## hexagonal close-packed elemental lead, (0001) slab, 8.8 Å slab
WC results
work function: 3.9 eV
experiment: Pb (Fm-3m): work function 4.02 eV (mean of literature values)

## Hf$_2$ZrNb$_2$S$_{10}$, $\mathrm{Sb_{S}}$ center (site 6 of 10) in a sheet, 10% Sb doping
RPBE results
remark: doubtful
work function: 5.2 eV

## CuSnO$_2$ (#99), sheet, thickness of 2 layers
PBE+D3(BJ) results
work function: 5.1 eV

## Rh (metallic rhodium), (111) film, t ≈ 11 Å, outermost Rh atoms replaced with Ni
DFT (PBEsol) results
work function: 4.9 eV

## MoMn (Cmmm), (010) surface, 4.2 Å film
WC results
work function: 4.3 eV

## Cu3Au-type Ni$_3$Mn, (111) slab, 6.1 Å slab
DFT (PBEsol) results
work function: 5.0 eV

## hcp yttrium, (10-10) slab, 9.3 Å slab
DFT (r2SCAN) results
work function: 3.4 eV
experiment: Y (P63/mmc): work function 3.07 eV (thermionic)

## trigonal tellurium, (0001) slab, 8.0 Å slab
PBEsol+D3 results
work function: 4.9 eV
experiment: Te (P3121): work function 4.73 eV (thermal work function)

## Heusler Ru$_2$FeSi, (110) slab, 4.2 Å slab
DFT (PBE) results
work function: 4.8 eV

## NbWS$_4$, $\mathrm{P_{S}}$ center (next to 1 Nb and 2 W) in a sheet, 12.5% P doping
DFT (PBEsol) results
remark: doubtful
work function: 5.9 eV

## MoCoSi (F-43m), (110) surface, 3.9 Å film
DFT (PBEsol) results
work function: 4.7 eV

## CdO (cadmium monoxide) (#225), (001) slab, 21.5 Å slab
DFT (PBE) results
work function: 5.0 eV

## WC-type molybdenum mononitride, (11-20) slab, 7.1 Å slab
DFT (PBEsol) results
work function: 4.4 eV
experiment: MoN (phase not stated): work function 5.33 eV (capacitor top electrode material)

## HfNb$_2$VC$_4$ (#160), (11-20) slab, 7.9 Å slab
DFT (r2SCAN) results
work function: 3.7 eV

## 6R-tantalum disulphide, sheet, thickness of 3 layers
DFT (PBE) results
work function: 5.1 eV
experiment: TaS2 (P63/mmc): work function 5.6 eV

## TiVGe$_4$ (#22), (110) slab, 8.6 Å slab
DFT-LDA results
work function: 4.1 eV

## MoTe$_2$ (molybdenum(IV) telluride), sheet
rSCAN results
work function: 4.6 eV

## ordered PbS$_{0.6}$Se$_{0.4}$ (#166), (11-20) slab, 6.3 Å slab
DFT (PBEsol) results
work function: 4.2 eV

## L12 Pd3Sn (Pm-3m), (111) surface, 9.2 Å film
DFT (PBE) results
work function: 4.8 eV

## ThBi$_2$ (#129), (100) slab, 11.3 Å slab
r²SCAN+SOC results
work function: 4.0 eV

## PtCu (#12), (100) slab, 6.6 Å slab
DFT (PBEsol) results
work function: 4.8 eV

## VMnC (#119), (100) slab, 7.9 Å slab
DFT (PBEsol) results
remark: doubtful
work function: 4.6 eV

## 1T'-tantalum(IV) telluride (#12), (010) slab, 7.2 Å slab
DFT (PBEsol) results
work function: 4.9 eV

## RuNiSi2 (P21), (100) surface, 4.6 Å film
WC results
work function: 4.5 eV